{"formula": "CaCP2", "sg": "R-3m", "xc": "HSE06@PBE", "theoretical band gap [eV]": 1.4}
{"formula": "K2S", "sg": "Fm-3m", "xc": "DFT (LDA)", "theoretical band gap [eV]": 2.3}
{"formula": "Mo", "sg": "Im-3m", "case": "+1.5% shear strain between [110] and [001]", "xc": "RPBE", "theoretical band gap [eV]": 0.0, "expt.": "unstrained Mo (Im-3m): band gap = 0 eV (a metal, no gap)"}
{"formula": "Li8Te3O", "sg": "Pm-3m, No. 221", "xc": "DFT (LDA)", "remark": "doubtful: it includes the strain energy of another functional's geometry", "energy of mixing from Li2O and Li2Te in the Fm-3m structure [meV/atom]": 168.6}
{"formula": "CsAu3Te2", "sg": "P-3m1", "xc": "DFT (PBEsol)", "bulk modulus [GPa]": 12}
{"formula": "rock-salt SrO", "sg": "Fm-3m", "case": "-3% biaxial strain in the (001) plane", "xc": "DFT (PBEsol)", "volume [Å³ per atom]": 16, "expt.": "unstrained SrO (Fm-3m): volume = 14.99 Å³/atom (diffraction)"}
{"formula": "B3 zinc oxide", "case": "+0.75% biaxial strain in the (001) plane", "xc": "DFT (PBEsol)", "volume [Å³ per atom]": 12, "expt.": "unstrained ZnO (P63mc): volume = 11.90 Å³/atom (293 K, diffraction)"}
{"formula": "MgZnO2", "sg": "R-3m", "case": "+1.6% uniaxial strain along [1-100]", "xc": "rigid-ion Morse (force field)", "lowest optical phonon at the zone centre (negative if imaginary) [cm⁻¹]": 182.4}
{"formula": "potassium fluoride (KF)", "sg": "Fm-3m, No. 225", "xc": "DFT (PBEsol)", "remark": "without LO-TO splitting", "highest zone-center phonon [cm⁻¹]": 184, "expt.": "highest zone-centre phonon = 185.8 cm⁻¹"}
{"formula": "D022-TiGa3", "sg": "I4/mmm, No. 139", "xc": "optB88-vdW", "volume [Å³ per atom]": 16, "expt.": "volume = 15.67 Å³/atom (diffraction)"}
{"formula": "3C-SiC", "sg": "F-43m", "case": "+1.8% shear strain between [001] and [110]", "xc": "DFT (r2SCAN)", "theoretical band gap [eV]": 1.6, "expt.": "unstrained SiC (β, sphalerite, F-43m): band gap = 2.3 eV (298 K)"}
{"formula": "CdHgS2", "sg": "R3m, No. 160", "xc": "DFT (PBEsol)", "bulk modulus [GPa]": 61}
{"formula": "rock-salt magnesium oxide", "xc": "GW (G0W0 from PBE)", "theoretical smallest direct gap [eV]": 7.169, "expt.": "band gap = 7.8 eV (magnesia)"}
{"formula": "marcasite-type FeSe2", "sg": "Pnnm", "case": "-1% uniaxial strain along [001]", "xc": "HSEsol", "theoretical smallest direct gap [eV]": 1.993}
{"formula": "GaBAs2", "sg": "R3m", "case": "+1.6% biaxial strain in the (0001) plane", "xc": "DFT (PBEsol)", "bulk modulus [GPa]": 83}
{"formula": "Nb3VN4", "sg": "P-6m2, No. 187", "xc": "DFT (LDA)", "density of states within about 0.2 eV of the Fermi level [states/eV per atom]": 0.278}
{"formula": "ScAg2Al", "sg": "Fm-3m, No. 225", "xc": "DFT (r2SCAN)", "density of states within about 0.2 eV of the Fermi level [states/eV per atom]": 0.370, "mean Fermi velocity [10⁵ m/s]": 6.211}
{"formula": "Hf2VN3", "sg": "I4/mmm, No. 139", "xc": "DFT (PBEsol)", "theoretical band gap [eV]": 0.0}
{"formula": "Li4I3Br", "sg": "Pm-3m, No. 221", "xc": "PET-OMAD-S (machine-learned potential)", "elastic Debye temperature [K]": 219.2}
{"formula": "zirconium silicon telluride (ZrSiTe)", "sg": "P4/nmm, No. 129", "xc": "DFT (PBEsol)", "remark": "without LO-TO splitting", "highest zone-center phonon [cm⁻¹]": 330}
{"formula": "BaSrPd4As4", "sg": "Cmmm, No. 65", "xc": "PET-OMat-S (machine-learned potential)", "formation energy [eV per atom]": -0.7}
{"formula": "β-brass (CuZn)", "sg": "Pm-3m", "case": "-1% biaxial strain in the (111) plane", "xc": "DFT (PBEsol)", "density of states within about 0.2 eV of the Fermi level [states/eV per atom]": 0.241, "mean Fermi velocity [10⁵ m/s]": 12.94, "Drude plasma energy (mean over directions) [eV]": 9.776, "Drude plasma energy (in the basal plane) [eV]": 9.791, "Drude plasma energy (along c) [eV]": 9.747, "resistivity times mean free path, ρλ (mean over directions) [10⁻¹⁶ Ω m²]": 7.001}
{"formula": "titanium dioxide(B)", "xc": "DFT (PBEsol)", "bulk modulus [GPa]": 195, "expt.": "TiO2 (rutile, P42/mnm): bulk modulus = 216 GPa (isothermal)"}
{"formula": "CsCl-type ScAg", "xc": "DFT (r2SCAN)", "electron-phonon coupling constant λ": 0.378, "electrons' mean free path at 300 K [nm]": 5.467}